ZnMoTeO6 (space group P2_12_12) by r²SCAN+rVV10 -> elastic shear modulus 34 GPa, Young's modulus (Y) 88 GPa
Nb3Ir5 (space group P4/mmm) by r²SCAN -> elastic shear modulus 160 GPa, Young's modulus (Y) 408 GPa
CuCl2 (space group Pnnm) by HSE06+D3 (remark: the magnetic order is undecided) -> highest magnetic moment on any atom 0.65 μB, magnetization 0.00 T, energy gain of the FM state over the most stable alternative spin configuration -1 meV per magnetic atom; vs expt.: CuCl2 (monoclinic layered, C2/m): ordered moment = 0.5 μB (for Cu, 2 K, neutron powder diffraction)
Li4HfS4 (space group Pnma) by r²SCAN -> mass density 3.09 g/cm³, energy above the convex hull of competing phases 91 meV atom⁻¹, E_coh 4.29 eV atom⁻¹